Calculated properties

HfNbO4 (hafnium niobium oxide) (space group I-4m2, No. 119) was studied in SevenNet-l3i5 (machine-learned potential), where its enthalpy of formation equals -2.93 eV per atom.

ordered Sn0.5Ge0.5Te (space group Pmn2_1, No. 31) ((010) in-plane biaxial strain of -0.75%) was studied in rVV10, where its lattice parameter a equals 4.364 angstrom, its b-axis lattice constant equals 12.30 angstrom, its lattice parameter c equals 4.717 angstrom, its crystal density equals 5.859 g/cc, its mean distance to the closest neighbouring atom equals 2.917 angstrom and its minimum first-shell distance around Te equals 2.810 angstrom.

intermetallic RuCo4Ni2 (space group Cm, No. 8) ((010) in-plane biaxial strain of +1.6%) was studied in PET-OMat-S (machine-learned potential), where its energy relative to the unstrained structure equals 6.554 meV per atom and its mean in-plane stress σ∥ (positive = tensile) equals 5.719 GPa.

CaZrC4 (calcium zirconium carbide) (space group P-1, No. 2) ((001) in-plane biaxial strain of +1.2%) was studied in DFT-PBE, where its electronic DOS g(EF) equals 0.261 states/eV per atom, its energy relative to the unstrained structure equals 1.530 meV per atom and its mean in-plane stress σ∥ (positive = tensile) equals 1.443 GPa.

Within PET-OMat-S (machine-learned potential), NaCrSe2 (sodium chromium selenide) (space group C2/m, No. 12) (remark: not the ground state) is found to have a volume per atom of 21.1 A^3/atom. In experiments on NaCrSe2 (R-3m), the volume is 20.34 Å³/atom (4 K, diffraction).

SnZrO3 (tin zirconium oxide) (space group Pm-3m, No. 221) was studied in DFT-PBEsol, where its VRH Poisson's ratio equals 0.303, its polycrystalline longitudinal sound velocity equals 6.703 km s⁻¹, its transverse wave speed cT in a polycrystalline solid equals 3.561 km s⁻¹ and its Debye temperature (elastic) equals 490.5 K.

AlPO4 (space group I-4, No. 82) was studied in PET-OMAD-S (machine-learned potential), where its volume per atom equals 15.8 A^3/atom. As measured, AlPO4 (P3121) has a volume of 12.86 Å³/atom (diffraction).

B4N3P (space group P3m1, No. 156) was studied in MS2 (remark: doubtful: it includes the strain energy of another functional's geometry), where its enthalpy of formation equals -0.66 eV per atom.

Within SevenNet-l3i5+D3(BJ) (machine-learned potential), LaHfNO2 (space group I2_12_12_1, No. 24) is found to have a volume per atom of 13.8 A^3/atom.

Within PBE+D3, Pb3GeSn2 (space group Imm2) (+3% shear strain between [100] and [010]) is found to have a computed energy band gap of 0.00 eV.

Within PET-OMat-S (machine-learned potential), HfWTiN3 (hafnium tungsten titanium nitride) (space group Imm2, No. 44) is found to have a volume per atom of 10.6 A^3/atom.

Pt2Ni3Ge2Si3 (space group P3m1) (at 12 GPa) was studied in SCAN, where its DOS within ~0.2 eV of EF equals 0.399 states/eV per atom.

Within DFT-PBEsol, L10 PdZn (space group P4/mmm, No. 123) is found to have a lowest zone-center optical phonon frequency (negative if imaginary) of 180.5 cm^-1.

Sr2NbRuO6 (space group I4/m) was studied in DFT-r2SCAN, where its crystal density equals 6.131 g/cc, its mean distance to the closest neighbouring atom equals 2.119 angstrom, its lattice parameter a equals 5.609 angstrom, its lattice parameter c equals 8.009 angstrom and its mean bond length between the Nb site and its 6 nearest neighbours equals 1.980 angstrom.

Within PBE+D3(BJ), GaSe (gallium selenide) (space group F-43m, No. 216) is found to have a volume per atom of 28.4 A^3/atom. When GaSe (P63/mmc) is measured, the volume is 24.24 Å³/atom (diffraction).

ordered In0.75Ga0.25Se0.75S0.25 (space group P3m1, No. 156) ((0001) in-plane biaxial strain of +0.8%) was studied in HSE06@PBE, where its computed energy band gap equals 0.87 eV.